orthorhombic TiTaGeSi3 (space group C222), (010) plane strained biaxially by -3% by PET-OMat-S (machine-learned potential) → mean atomic volume 14.3 Å³ per atom
monoclinic ZrCl4 (space group P2/c) by MACE-MPA-0+D3(BJ) (machine-learned potential) → mean atomic volume 28.4 Å³ per atom; vs lab value: volume 27.82 Å³/atom (diffraction)
hexagonal HfZrN2 (space group P-6m2), P-6m2 configuration, 25% heteroatomic pairs by PBEsol → mean atomic volume 11.6 Å³ per atom
hexagonal CuGaSe2 (space group P6_3/mmc) by MACE-MPA-0 (machine-learned potential) → mean atomic volume 23.4 Å³ per atom; vs lab value: CuGaSe2 (I-42d): volume 21.76 Å³/atom (293 K, diffraction)